DFT results

compound, symmetry, case, lab value, method, remark, result
Al2Rh3Fe, P4/mmm, -, -, EV93, -, magnetic moment per atom 0.7 μB/atom
MgPbSSe, R3m, under 2 GPa pressure, -, HSE06, -, calculated min. direct gap 1.424 eV
NiAuSn4, P4/mmm, -, -, PET-OMat-S (machine-learned potential), -, formation enthalpy -0.1 eV/atom
L12 Pd3Ti, -, "biaxially strained by +2.4% in the (111) plane, cell otherwise fixed", -, SevenNet-l3i5 (machine-learned potential), without LO-TO splitting, highest Γ-point phonon frequency 200 cm-1
C10H10F4N2Zn, P21/c, -, -, rVV10, -, electron effective mass 2.67 m₀
Ni2Np, R-3m, "ε_[0001] = +1.5%, uniaxial", -, r2SCAN, -, calculated band gap Eg 0.0 eV
ZnPb2O2Cl2, C2/m, -1.5% equibiaxial strain in (001), -, r2SCAN+rVV10, -, volume per atom 20 A^3/atom
CuAg4Cl5, R3m, -, -, PBEsol, -, volume per atom 23 A^3/atom
Si2C3, Imma, "+2.4% biaxial strain in the (010) plane, other dimensions held", -, r2SCAN+D3(BJ)-ATM, "doubtful: the k-mesh, or the interpolation on it, may be too coarse", electronic density of states near the Fermi level (within about 0.2 eV) 0.216 states/eV per atom
Ni3GeS4, Pc, -, -, PBEsol, -, calculated band gap Eg 0.0 eV
Sn3Cd2O8, C2/m, -, -, RS-DDH, -, calculated min. direct gap 3.376 eV
TaPtS4, P2/m, at 1 GPa, -, HSE03, -, calculated band gap Eg 0.0 eV
CdAg2GeTe4, I-42m, -, -, PET-OMAD-S (machine-learned potential), -, lowest Γ-point phonon frequency excluding acoustic modes (imaginary reported as negative) 34.02 cm-1
AlCo2Mn, Fm-3m, -, -, HSE06, doubtful, volume per atom 13 A^3/atom
Ba2IrNiZn6, R-3m, +2% uniaxial strain along [1-100], -, LDA, -, electronic density of states near the Fermi level (within about 0.2 eV) 0.358 states/eV per atom
AgAu4Pd, F-43m, -, -, LDA, -, electronic density of states near the Fermi level (within about 0.2 eV) 0.310 states/eV per atom
D023 InPd3, -, "ε_[001] = +1.5%, uniaxial", -, r2SCAN, -, ΔE vs. the undeformed cell 0.777 meV atom⁻¹; tension-positive uniaxial stress 1.107 GPa
InPu2Si, P4/mmm, -, -, LDA, not the ground state, volume per atom 21 A^3/atom
VW2S4Se2, P3m1, nonmagnetic calculation, -, rev-vdW-DF2, -, volume per atom 19 A^3/atom
W5Ti4, I4/mmm, "ε = +3.6% along [100], all other strain components zero", -, PBEsol, -, electronic density of states near the Fermi level (within about 0.2 eV) 1.241 states/eV per atom; ΔE vs. the undeformed cell 17.27 meV atom⁻¹; tension-positive uniaxial stress 9.467 GPa
Ag3CuY4Te8, P-4, -, -, WC, -, calculated band gap Eg 1.5 eV
NiRe5, P4/mmm, in the unit cell of Mn5Ni, -, PBEsol, -, average nearest-neighbor distance 2.390 angstrom; average nearest-neighbor distance at the 12-coordinate Re site 2.471 angstrom
Sc2NaSbO6, R3, -, -, PBEsol, -, lowest Γ-point phonon frequency excluding acoustic modes (imaginary reported as negative) 147.7 cm-1; ε∞ (isotropic average) 4.155; n∞ (orientational average) 2.038; birefringence Δn (ne − no) -0.056
Co2LuAs2, I4/mmm, -, -, HSE06, -, calculated band gap Eg 0.0 eV
Sc2Sr2O5, P4/mmm, -, -, HISS, -, calculated min. direct gap 4.186 eV
Ni3Co3Fe, P63/m, -3.6% equibiaxial strain in (0001), -, PBEsol, -, perpendicular strain ε⊥ along the (0001) normal 2.099 %
tetragonal HfSrO3, -, -, "HfSrO3 (Pnma): band gap 6.1 eV (film, spectroscopic ellipsometry)", HSE06, -, calculated min. direct gap 5.704 eV
Cr5B3, I4/mcm, -1.5% equibiaxial strain in (001), unstrained Cr5B3 (I4/mcm): volume 9.18 Å³/atom (diffraction), PET-MAD-S 1.6 (machine-learned potential), -, volume per atom 9 A^3/atom
Pt3Ni, P4/mmm, +1.6% uniaxial strain along [001], -, PBEsol+SOC, -, calculated band gap Eg 0.0 eV
Al3Cu3Co2, Pmmm, -, -, r2SCAN, doubtful, lowest Γ-point phonon frequency excluding acoustic modes (imaginary reported as negative) 106.2 cm-1
Ni2HfAs2, I4/mmm, -, -, r2SCAN, -, formation enthalpy -0.5 eV/atom
CHN5O3, Cc, -, -, rVV10, doubtful, harmonic mean of the directional hole effective masses 4.348 m₀